CuNb2Sb3 (P-4m2), +1.5% uniaxial strain along [001], other dimensions held by GGA-PBEsol (remark: without LO-TO splitting) → ω_max(Γ) 222 cm^-1
HfTaNbC3 (Imm2, orthorhombic), -1.5% strain applied along the [100] axis by GGA-PBEsol (remark: without LO-TO splitting) → ω_max(Γ) 658 cm^-1
IrAsO4 (I4_1md, tetragonal) by r²SCAN (remark: without LO-TO splitting) → ω_max(Γ) 837 cm^-1
WPdNi2 (I-4m2, tetragonal) by EAM (force field) (remark: without LO-TO splitting) → ω_max(Γ) 254 cm^-1
tetragonal BaO2 (I4/mmm, tetragonal) by r²SCAN (remark: without LO-TO splitting) → ω_max(Γ) 909 cm^-1 [expt.: highest zone-centre phonon 843 cm⁻¹ (powder, Raman)]
Cs2HgSe (Fm-3m, cubic) by GGA-PBEsol (remark: without LO-TO splitting) → ω_max(Γ) 80 cm^-1
MgAlGaSnAs4 (I-4) by r²SCAN (remark: without LO-TO splitting) → ω_max(Γ) 335 cm^-1
Sc2NiP (Amm2, orthorhombic) by GGA-PBEsol (remark: without LO-TO splitting) → ω_max(Γ) 338 cm^-1
YNbN2 (R-3m, rhombohedral) by HSE (remark: without LO-TO splitting) → ω_max(Γ) 557 cm^-1
Li2BaSiO4 (I-42m, tetragonal) by rigid-ion Morse (force field) (remark: without LO-TO splitting) → ω_max(Γ) 842 cm^-1
Mg2Sn3 (R-3m, rhombohedral) by r²SCAN (remark: without LO-TO splitting) → ω_max(Γ) 216 cm^-1
Rb2K3LiO2Te (Pmm2) by r²SCAN (remark: without LO-TO splitting) → ω_max(Γ) 797 cm^-1
VGaF6 (R-3, rhombohedral) by GGA-PBEsol (remark: without LO-TO splitting) → ω_max(Γ) 627 cm^-1
YLu3Sb2S2 (Cm, monoclinic) by SevenNet-0 (machine-learned potential) (remark: without LO-TO splitting) → ω_max(Γ) 246 cm^-1
ordered K0.75Rb0.25Br (Cmmm, orthorhombic), using the K3RbCl4 cell parameters by r2SCAN+D4 (remark: without LO-TO splitting) → ω_max(Γ) 175 cm^-1
EuFeCoP2 (I-4m2, tetragonal) by GGA-PBEsol (remark: without LO-TO splitting) → ω_max(Γ) 418 cm^-1
CdZnSi2As4 (I-4, tetragonal), (100)-plane biaxial strain: +2%, cell clamped out of plane by r²SCAN (remark: without LO-TO splitting) → ω_max(Γ) 373 cm^-1
scheelite-type LuVO4 (I4_1/a, tetragonal) by HSE12s (remark: without LO-TO splitting) → ω_max(Γ) 902 cm^-1 [expt.: highest zone-centre phonon 830 cm⁻¹ (Raman)]
Cu2ZnSiS2Se2 (Fmm2, orthorhombic) by MACE-MPA-0 (machine-learned potential) (remark: without LO-TO splitting) → ω_max(Γ) 421 cm^-1
LaYO2 (R-3m, rhombohedral) by SevenNet-0+D3(BJ) (machine-learned potential) (remark: without LO-TO splitting) → ω_max(Γ) 583 cm^-1
A15 V3Ge by PET-OMAD-S (machine-learned potential) (remark: without LO-TO splitting) → ω_max(Γ) 266 cm^-1
CaZrGa (P4/nmm, tetragonal) by GGA-PBEsol (remark: without LO-TO splitting) → ω_max(Γ) 214 cm^-1
VSe (P6_3/mmc, hexagonal), ε_biax = -0.8% in the (0001) plane by r²SCAN (remark: not the ground state; without LO-TO splitting) → ω_max(Γ) 253 cm^-1
Ba3PtO4 (I4/mmm) by HSE (remark: without LO-TO splitting) → ω_max(Γ) 640 cm^-1
LaNiAs (I41md) by SevenNet-0 (machine-learned potential) (remark: without LO-TO splitting) → ω_max(Γ) 221 cm^-1
AuPt2Sn (P4/mmm, tetragonal) by GGA-PBEsol (remark: without LO-TO splitting) → ω_max(Γ) 160 cm^-1
CuBSSe (Cc, monoclinic) by GGA-PBEsol (remark: without LO-TO splitting) → ω_max(Γ) 639 cm^-1
BaSrAgBi (F-43m, cubic), at a pressure of 4 GPa by r²SCAN (remark: without LO-TO splitting) → ω_max(Γ) 112 cm^-1
Sr2AgCd (Amm2, orthorhombic), using the Sr2AgZn cell parameters by HSE (remark: without LO-TO splitting) → ω_max(Γ) 125 cm^-1
Ru3Al2Si (P4/mmm, tetragonal), using the Co3Al2Si cell parameters by GGA-PBEsol (remark: without LO-TO splitting) → ω_max(Γ) 467 cm^-1
rock-salt TaC, -1.5% strain applied along the [111] axis by DFT-LDA (remark: without LO-TO splitting) → ω_max(Γ) 581 cm^-1
GaAlNP (P3m1), -2.25% uniaxial strain along [11-20] by SOGGA11 (remark: without LO-TO splitting) → ω_max(Γ) 707 cm^-1